Computed values

ScZrF₇ (Cmmm); r2SCAN; heat of formation: -4.10 eV/atom
S impurity in Al₃₉Ga₉N₄₈ strained by −2%; r²SCAN (Freysoldt); ε(+/−) depth: -0.189 eV; effective correlation energy U_eff: 0.483 eV
Pd₃Tl (Fm-3m); r2SCAN; net spin moment: 0.00 μB/atom
KBa₄B₃N₆ (Im-3m); an estimate of the light of Eu²⁺ (r²SCAN+U ΔSCF and a learned potential's force constants, scaled to measurement); estimated E_em(Eu²⁺, 5d → 4f): 1.95 eV
KLaPt₄ (R-3m); r²SCAN+rVV10; heat of formation: -0.78 eV/atom
BC₂N (Amm2); HSE06; calculated energy gap: 1.55 eV; vs experiment: BC2N (phase not stated): band gap = 2.0 eV
YAlO3 (Pnma); r2SCAN; ρ_calc: 5.35 g cm⁻³; decomposition energy ΔE_d (compound minus competing phases): -2 meV per atom; cohesive energy E_c: 6.89 eV/atom; vs experiment: density = 5.35 g/cm³ (orthorhombic, single crystal, undoped)
LiZn₄Po₅ (I-4); r²SCAN+rVV10; heat of formation: -0.30 eV/atom
Ir₃Be₂(001) slab (I4/mmm); learned potential, on a structure that it relaxed and DFT didn't; E_ads(N) from an ML potential on its own relaxed geometry without DFT relaxation: -0.15 eV; E_ads(O) from an ML potential on its own relaxed geometry without DFT relaxation: -0.08 eV; ΔE_N* − ΔE_O* (ML potential, geometry relaxed by the same potential and not by DFT): -0.07 eV
Mg₂TiNi₂ (I4mm); PBEsol; net spin moment: 0.00 μB/atom
PbHfO₄ (Cmmm); r²SCAN+rVV10; decomposition energy ΔE_d (compound minus competing phases): 39 meV per atom
Li₂MoO₄ (Pnma); GW (G0W0@r²SCAN); calculated energy gap: 7.52 eV